First-principles data

MgSnGe4O6 in Pmm2 by r2SCAN+rVV10 → formation energy -1.41 eV/atom
NbTiN$_{2}$ in P$\bar{3}$m1, #164 by DFT (PBEsol) → formation energy -1.43 eV/atom
Al2PAs in Cm by MACE-MPA-0+D3(BJ) (machine-learned potential) → formation energy -0.50 eV/atom
Sb$_{7}$AsS$_{12}$ in Pm, #6 by DFT (LDA) (remark: doubtful: it includes the strain energy of another functional's geometry) → formation energy -0.32 eV/atom
ordered Zr$_{0.5}$Hf$_{0.5}$Se$_{2}$ in I$\bar{4}$m2, #119 by PET-OMAD-S (machine-learned potential) → formation energy -1.20 eV/atom
ordered Sn$_{0.0625}$Ge$_{0.0625}$Si$_{0.875}$ in R3, #146 by WC (remark: doubtful: it includes the strain energy of another functional's geometry) → formation energy 0.15 eV/atom
ordered PbMo$_{0.5}$W$_{0.5}$O$_{4}$ in I$\bar{4}$, #82 by DFT (PBE) → formation energy -1.91 eV/atom
ZrTi2N3 in I4/mmm by MACE-MPA-0 (machine-learned potential) → formation energy -1.71 eV/atom
GaHg in P2$_{1}$3, #198 by DFT (PBE) → formation energy 0.09 eV/atom
GaSc3B2N6 in Cm by DFT (PBEsol) (remark: doubtful: it includes the strain energy of another functional's geometry) → formation energy -1.12 eV/atom
alpha-SnO, 2D slab, 1 layer by SevenNet-0 (machine-learned potential) (remark: doubtful: it includes the strain energy of another functional's geometry) → formation energy -1.31 eV/atom
Fe$_{3}$Ag in Pm$\bar{3}$m, #221 by MACE-MPA-0 (machine-learned potential) → formation energy 0.34 eV/atom
Sc$_{3}$AlIn$_{2}$N$_{6}$ in C2/m, #12 by DFT (PBEsol) → formation energy -1.12 eV/atom
marcasite-type CuSe$_{2}$ by DFT (PBE) → formation energy -0.09 eV/atom; vs measured: formation enthalpy = -43.1 kJ/mol (at 298 K, by calorimetry)
ordered AlP$_{0.25}$As$_{0.5}$Sb$_{0.25}$ in P$\bar{4}$2m, #111 by DFT (PBE) → formation energy -0.40 eV/atom
Ta6AsP5 in P-62m by DFT (PBEsol) → formation energy -0.86 eV/atom
Ba$_{2}$LaTaO$_{6}$ in C2/m, #12 by DFT (PBEsol) → formation energy -3.17 eV/atom
Cd3Br5Cl in Cm by PBEsol+D3(BJ) (remark: doubtful: it includes the strain energy of another functional's geometry) → formation energy -1.10 eV/atom
Cu2SnS3 in Cc by DFT (LDA) (remark: doubtful: it includes the strain energy of another functional's geometry) → formation energy -0.42 eV/atom; vs measured: formation enthalpy = -263.8 kJ/mol (powder, measured enthalpy of 2CuS + SnS reaction)
Ba$_{3}$CdFe$_{2}$O$_{6}$ in C2/m, #12 by DFT (r2SCAN) (remark: doubtful: it includes the strain energy of another functional's geometry) → formation energy -2.10 eV/atom
ordered Cd$_{0.125}$Hg$_{0.625}$Zn$_{0.25}$S$_{0.5}$Se$_{0.5}$ in Amm2, #38 by DFT (PBEsol) → formation energy -0.35 eV/atom
VRuNb$_{2}$O$_{8}$ in Immm, #71 by optB88-vdW (remark: doubtful: it includes the strain energy of another functional's geometry) → formation energy -2.56 eV/atom
Mn$_{3}$Co$_{3}$SO$_{5}$ in P31m, #157 by DFT (r2SCAN) (remark: not the ground state; doubtful: it includes the strain energy of another functional's geometry) → formation energy -1.05 eV/atom
CuAu-type NaBi by DFT (PBE) → formation energy -0.32 eV/atom; vs measured: formation enthalpy = -15.6 kcal/mol (298 K)
CdSnSi2O7 in C2 by PBE+D3 (remark: doubtful: it includes the strain energy of another functional's geometry) → formation energy -2.21 eV/atom
TiNbRu$_{2}$ in P4/mmm, #123 by DFT (PBEsol) → formation energy -0.48 eV/atom
CaSc$_{2}$Te$_{2}$Se$_{2}$ in P2/m, #10 by PET-OMat-S+D3(BJ) (machine-learned potential) → formation energy -1.56 eV/atom
ScTaO$_{4}$ in C2/c, #15 by DFT (LDA) → formation energy -3.76 eV/atom
CaFCl in P6$_{3}$/mmc, #194 by DFT (r2SCAN) → formation energy -3.45 eV/atom
BNbS$_{4}$ in I4$_{1}$/amd, #141 by DFT (PBEsol) → formation energy -0.64 eV/atom
Na$_{3}$AgIn$_{2}$ in Fd$\bar{3}$m, #227 by PET-OMAD-S (machine-learned potential) → formation energy -0.14 eV/atom
rhombohedral NaNbO$_{3}$ in R3c, #161 by DFT (PBE) → formation energy -2.51 eV/atom; vs measured: NaNbO3 (rhombic, Pbcm): formation enthalpy = -1325 kJ/mol, or -2.747 eV/atom (298 K)